DFT results

intermetallic MoRhAl (I4mm) was studied in HSEsol, where its near-Fermi-level density of states (DOS, window half-width ≈ 0.2 eV) equals 0.434 states/eV per atom and its average Fermi velocity equals 3.536 10⁵ m/s.
BaSbO3 (R-3) (-2.25% biaxial strain in the (11-20) plane) was studied in HISS+SOC, where its calculated energy band gap equals 2.24 eV. When unstrained BaSbO3 (breathing-distorted cubic perovskite, Fm-3m) is measured, the smallest direct gap is 2.54 eV (powder, 300 K, diffuse reflectance spectroscopy).
Within AFQMC, InAl3P2SbAs (Cm) is found to have a cohesive energy Ec of 3.733 eV/atom.
ordered CdS0.75Se0.25 (I4/mmm) (+1% uniaxial strain along [100]) was studied in MACE-MPA-0 (machine-learned potential), where its E_strained − E_unstrained equals 0.553 meV/atom and its uniaxial stress (+ tensile, − compressive) equals 0.815 GPa.
Within mBEEF, BaSrAg4Ge2Si2 (Amm2) (+3% biaxial strain in the (001) plane) is found to have a near-Fermi-level density of states (DOS, window half-width ≈ 0.2 eV) of 0.339 states/eV per atom.
the strontium aluminum niobium oxide Sr2AlNbO6 (Fm-3m) (+3% biaxial strain in the (111) plane) was studied in DFT-LDA, where its E_strained − E_unstrained equals 24.07 meV/atom and its mean in-plane stress σ∥ (positive = tensile) equals 10.97 GPa.
Within mBEEF, PdFeOTe (P4/nmm) (at 4.5 GPa) (remark: doubtful: it relaxed to a cell whose proportions differ from the given one's by over 8%) is found to have a net magnetization of 1.08 μB/atom.
the silver gallium aluminum telluride AgGa4AlTe8 (P-42m) was studied in DFT (PBEsol), where its softest optical mode frequency at q = 0 (negative if unstable) equals 33.11 cm-1.
the barium zirconium palladium oxide Ba2ZrPdO6 (Fm-3m) was studied in DFT (PBEsol), where its isotropic Poisson ratio (VRH) equals 0.259, its vL (polycrystal) equals 6.490 km s⁻¹, its polycrystalline transverse sound velocity equals 3.702 km s⁻¹ and its Debye temperature ΘD from the average sound velocity equals 515.0 K.
Within PET-OMat-S (machine-learned potential), the zinc vanadium oxide ZnVO3 (Cmcm) (remark: without LO-TO splitting) is found to have a highest phonon wavenumber at q = 0 (without LO–TO splitting) of 936 cm-1.
intermetallic YNi3Ag2 (P6/mmm) was studied in DFT (PBEsol), where its elastic stiffness coefficient c33 equals 271.3 GPa, its elastic stiffness coefficient c44 equals 50.85 GPa, its isotropic Poisson ratio (VRH) equals 0.310, its vL (polycrystal) equals 5.061 km s⁻¹, its polycrystalline transverse sound velocity equals 2.658 km s⁻¹ and its Debye temperature ΘD from the average sound velocity equals 354.8 K.
Within HSE06 hybrid DFT, zinc-blende SiGe (F-43m) (+3.6% uniaxial strain along [001]) is found to have a softest optical mode frequency at q = 0 (negative if unstable) of 413.1 cm-1.